Computed values

Compound & Symmetry & System & Theory & Remark & Result & experiment \\
\hline
Fe1 Pt3 & P4/mmm & - & SCAN & - & net magnetic moment μ 0.00 Bohr magnetons per atom & Fe1 Pt3 (disordered fcc, Fm-3m): saturation moment per atom 1 μB (disordered by cold working, low temperature) \\
Nb3MoS8 & Cm & - & PBE+D3(BJ) & - & DOS within ~0.4 eV of EF 0.514 states/eV per atom & - \\
Bi2FeAlO6 & Pmm2 & -1% biaxial strain in the (001) plane & rev-vdW-DF2 & not the ground state & d_max from Bi to its first coordination shell 2.334 angstrom; lattice strain Δd/d0 of the (001) planes 1.167 % & - \\
Cs4 F1 P1 & Pmn21 & - & optB88-vdW & doubtful: it relaxed to a cell whose proportions differ from the given one's by over 8% & mean atomic volume 38.6 Å3/atom & - \\
C5 Si3 & P-43m & - & GGA-PBEsol & - & mean atomic volume 9.2 Å3/atom & - \\
S2 Se3 Te1 Zn6 & P3m1 & - & HSE06@PBE & - & calculated smallest direct gap 1.232 eV & - \\
CsCl-type MgAg & - & - & GGA-PBEsol & - & mean atomic volume 17.7 Å3/atom & volume 17.64 Å³/atom (diffraction) \\
C1 Cr2 O1 & P-6m2 & - & GGA-PBE & doubtful & mean atomic volume 8.5 Å3/atom & - \\
Cd2 Cl1 P1 & - & sheet, +1.6% uniaxial strain in its plane, at right angles to a shortest lattice vector & GGA-PBEsol & doubtful & workfunction 4.66 eV & - \\
Ce1 In1 Pt1 & P-62m & +0.5% biaxial strain in the (0001) plane & DFT-LDA & - & lattice strain Δd/d0 of the (0001) planes -0.679 % & - \\
ordered Ta0.5Nb0.5As0.25P0.75 & C2 & - & PET-MAD-S 1.6 (machine-learned potential) & without LO-TO splitting & maximum zone-center phonon frequency (no LO-TO splitting) 376 cm^-1 & - \\
ordered Sn0.5Ge0.5S0.25Se0.75 & Pm & - & r²SCAN+rVV10 & - & mean atomic volume 25.0 Å3/atom & - \\